Calculated properties

When Fe2W Laves phase (NM calculation) is calculated with DFT (r2SCAN), the density is 13.90 g/cm³, the cohesive energy is 5.38 eV/atom and the states at Fermi level is 1.65 per eV per atom.
We ran DFT (r2SCAN) on Zn2Al3Hf2N7 in R3m and found that its density is 6.96 g/cm³, its energy above competing phases is 17 meV/atom and its cohesive energy is 5.64 eV/atom.
We ran r²SCAN+rVV10 on InNaSe2 in #166 and found that its density is 5.19 g/cm³, its energy above competing phases is -63 meV/atom and its cohesive energy is 3.31 eV/atom.
When Mn3TeO6 in #148 is calculated with r²SCAN+U, the net magnetic moment is 0.0 μB per atom.
When VTiF6 in #225 is calculated with DFT (r2SCAN), the formation energy is -3.5 eV per atom.
When CrMnO3 in #33 is calculated with r²SCAN+U, the largest atomic moment is 3.46 μB.
When HfPbO3 in #99 is calculated with r²SCAN+rVV10, the volume is 14 Å³ per atom. Experimentally, HfPbO3 (Pbam) has a volume of 14.10 Å³/atom (100 K, diffraction).
We ran DFT-PBE on MnNa2TeO6 in #163 and found that its volume is 12 Å³ per atom.
When LaYO3 in R3c is calculated with DFT (r2SCAN), the formation energy is -3.7 eV per atom.
We ran a test of r²SCAN's magnetic order (no splitting calculated) on Mn2Ba2Sb2O in #194 and found that its mean altermagnetic splitting in HSE06 is 0.000 eV.
When Co2BeRb2S4 in #134 is calculated with DFT (r2SCAN), the volume is 22 Å³ per atom.
We ran r²SCAN+U on Fe3O5 in #63 and found that its volume is 11 Å³ per atom.
We ran DFT (r2SCAN) on CuSrSeF in #129 and found that its volume is 18 Å³ per atom. In experiments on it, the volume is 18.25 Å³/atom (diffraction).
When HoCsS2 in #194 is calculated with r²SCAN+rVV10 (remark: 4f levels left out), the computed band gap is 2.5 eV.
We ran hybrid DFT (HSE06) on TaHfO3N in #4 and found that its computed band gap is 4.2 eV. In experiments on Ta0.5Hf0.5N0.5O1.5 (alloy, P21/c), the band gap is 2.27 eV (diffuse reflectance).
When BiAgTe2 in #156 is calculated with hybrid DFT (HSE06), the computed least direct gap is 1.19 eV. Experimentally, BiAgTe2 (rocksalt (B1), Fm-3m) has a band gap of 0.3 eV.